Formula  Symmetry  System  experimental value  Theory  Mean atomic volume [Å³/atom]
trigonal TaTiW2  P-3m1  [11-20] axis strained uniaxially by +2%  -  EAM (force field)  16.9
Pb4HgSnS6  P-3m1  -  -  PET-OMat-S (machine-learned potential)  25.8
Ge2HfTiO6  Fm-3m  -  -  MACE-MPA-0 (machine-learned potential)  12.8
wurtzite CdSe  -  (0001) biaxial strain, ε = +0.75%  unstrained CdSe (P63mc): volume 28.05 Å³/atom (diffraction)  Stillinger-Weber (force field)  28.0
rock-salt CTa  -  [111] axis strained uniaxially by -0.75%  unstrained CTa (Fm-3m): volume 11.04 Å³/atom (diffraction)  DFT-PBE  11.0
triclinic AuLiS2  P-1  ordered P-1 structure with 64% unlike-atom pairs  -  DFT-PBE  22.0
cubic NZr  -  -  volume 11.99 Å³/atom (diffraction)  CHGNet 0.3.0 (machine-learned potential)  12.3
spinel N4Sn3  -  -  -  TPSS  13.5
trigonal CdHgSeTe  P3m1  -  -  PBE+D3(BJ)  32.2
rhombohedral O3SnZn  R3c  (0001) biaxial strain, ε = +3%  -  PBE+D3(BJ)  12.0
monoclinic O2Zr  -  pressure: 4 GPa  O2Zr (P21/c) at ambient pressure: volume 11.74 Å³/atom (diffraction)  DFT-PBEsol  11.3
rhombohedral ordered In0.75Ga0.25N  R3m  -  -  DFT (r2SCAN)  14.6